Simulation summary

Formula; Space group; Case; Theory; Remark; Result; expt.
RbZnP; P-6m2; (11-20) surface, 12.2 Å film; HSE; -; "mean nearest-neighbour (NN) spacing 2.646 Å; geometric slab thickness excluding atomic radii 11.50 Å; minimum distance between any two atoms 2.203 Å"; -
Ga4InNAs4; Cm; In_Ga[0] (site 3 of 4), 30 atoms/cell; HISS; -; "calculated largest energy gap near the Fermi level 0.481 eV; calculated energy gap between occupied and unoccupied states 0.481 eV"; -
silicon monotelluride; Cmc21; 2D slab, 2L; r2SCAN+D3(BJ); -; E_vac − E_CBM 3.87 eV; -
PbAgSeF; P4/nmm; (1 0 0) facet, 12.3-Å-thick slab; r²SCAN; -; calculated energy gap 1.61 eV; -
BZO; I4/mcm; Ir_Zr, 1-in-6 replacement; GGA-PBEsol; doubtful: the moment doesn't fit the electron count, so bands are partly filled on this k-mesh; "calculated largest energy gap near the Fermi level 1.718 eV; calculated energy gap between occupied and unoccupied states 0.000 eV"; undoped BaZrO3 (Pm-3m): band gap = 5.02 eV (powder, diffuse reflectance)
In2PdHf; P4/mmm; -; r²SCAN; -; "unit-cell parameter a 3.191 Å; c 7.613 Å"; -
ZnNi4Ca2P3; P-4m2; Va_Ni[0] (site 2 of 3), 30-atom supercell, referenced to the pure elements; r²SCAN; -; ΔEf 0.98 eV; -
Zn5Ni; Amm2; -; r²SCAN; -; "unit-cell parameter a 4.202 Å; length of lattice vector b 8.056 Å; c 4.623 Å; theoretical density 8.184 g/cm³; mean nearest-neighbour (NN) spacing 2.593 Å; average distance between Ni and its 12 nearest neighbours 2.628 Å"; -
Pd3Pt3Rh; R-3; -; GGA-PBEsol; -; "electronic DOS in a window of about ±0.4 eV centered on the Fermi energy 1.594 states/eV per atom; Hill shear modulus 77.38 GPa; Hill Young's modulus EH 210.6 GPa; single-crystal elastic constant C11 367.3 GPa; single-crystal elastic constant C12 202.9 GPa; single-crystal elastic constant C13 186.1 GPa"; -
NiCaBa3; R-3m; Cu_Ni, 1-in-7 replacement; r²SCAN; -; energy of substitution -0.10 eV; -
Ni6Co6W2NbTa; Imm2; -; GGA-PBEsol; -; "aggregate compressional wave velocity VP 6.026 km/s; transverse wave speed cT in a polycrystalline solid 3.206 km/s; θD from elastic constants 472.9 K"; -
LaCaSe2; P4/mmm; -; r²SCAN; -; "unit-cell parameter a 4.263 Å; c 6.051 Å"; -
lithium metal; -; (0001)-oriented film, about 15 Å thick, with magnesium in place of the outermost lithium; AM05; -; work function 3.35 eV; -
TlSc3B; R-3m; -; r²SCAN; -; "unit-cell parameter a 6.613 Å; c 8.088 Å"; -
Hf2PdSi2; C2/m; (100) surface, 13.4 Å film; HSE; -; work function 4.09 eV; -
BaLi2SiTe4; I-42m; (1 0 0) facet, 15.0-Å-thick slab; HSE; -; specific surface energy 0.28 J/m²; -
Ru3CoNiAl5; P4mm; -; MACE-MPA-0 (machine-learned potential); -; "single-crystal elastic constant C44 109.2 GPa; polycrystalline Poisson's ratio ν (Hill average) 0.246; aggregate compressional wave velocity VP 6.802 km/s; transverse wave speed cT in a polycrystalline solid 3.948 km/s; θD from elastic constants 555.5 K"; -
Ga2Ag5Ba; Immm; -; PET-OMAD-S (machine-learned potential); without LO-TO splitting; ω_max(Γ) 202 cm-1; -
AgCu3V6; Amm2; -; PET-OMat-S (machine-learned potential); -; ΔHf 0.08 eV atom⁻¹; -
Au; Im-3m; Re substituting for Au, 1 in 32; r²SCAN; -; "unit-cell parameter a 3.276 Å; average nearest-neighbor distance at the 8-coordinate dopant site 2.806 Å; lattice volume change on a per-atom basis -0.226 %"; -
Mg2Hg3S4Se; Imm2; -; r2SCAN+D3(BJ); -; electronic DOS in a window of about ±0.4 eV centered on the Fermi energy 0.228 states/eV per atom; -
hexagonal gadolinia; -; -; TASK; -; largest on-site spin moment 6.746 μ_B; -
WV2; I4/mmm; Ti_V, 1-in-18 replacement; r²SCAN; -; energy of substitution 0.33 eV; -
RuCo3Sc4C8; I-42m; -; SevenNet-0 (machine-learned potential); -; "Hill shear modulus 61.43 GPa; Hill Young's modulus EH 165.9 GPa; maximum phonon frequency at Γ (simulation cell) 1216 cm-1; mixing energy relative to ScRuC2 and ScCoC2 in the P4/nmm structure -4.243 meV atom⁻¹; polycrystalline Poisson's ratio ν (Hill average) 0.350; aggregate compressional wave velocity VP 7.006 km/s"; -
BiY4Mg3; R-3m; (11-20) facet, 8.0-Å-thick slab; GGA-PBEsol; -; electronic DOS in a window of about ±0.2 eV centered on the Fermi energy 1.186 states/eV per atom; -
Ag4Zn; C2/m; -; GGA-PBEsol; -; lowest ω_opt(Γ) (< 0 if imaginary) 85.49 cm-1; -
Cr23C6-type Fe23B6; Fm-3m; C_B, 1-in-6 replacement; GGA-PBEsol; doubtful; "electronic DOS in a window of about ±0.4 eV centered on the Fermi energy 0.913 states/eV per atom; cell spin magnetic moment 46.8 μ_B"; -
Ni2CoSr; R-3m; -; MACE-MPA-0 (machine-learned potential); -; "single-crystal elastic constant C44 14.83 GPa; polycrystalline Poisson's ratio ν (Hill average) 0.287; aggregate compressional wave velocity VP 4.558 km/s; transverse wave speed cT in a polycrystalline solid 2.490 km/s; θD from elastic constants 309.1 K"; -
Co3AuSb12; R-3; neutral Co vacancy, 32-atom cell; r2SCAN+rVV10; -; electronic DOS in a window of about ±0.4 eV centered on the Fermi energy 0.368 states/eV per atom; -
CrZnScO4; Imma; -; DFT-LDA; -; largest on-site spin moment 2.249 μ_B; -
RhTi3; Cmcm; (0 0 1) facet, 4.4-Å-thick slab; rev-vdW-DF2; doubtful: it includes the strain energy of another functional's geometry; specific surface energy 2.15 J/m²; -
CoHfSi; Pnma; Cd_Hf, 1-in-8 replacement; r2SCAN+SOC; doubtful: it includes the strain energy of another functional's geometry; energy of substitution 2.89 eV; -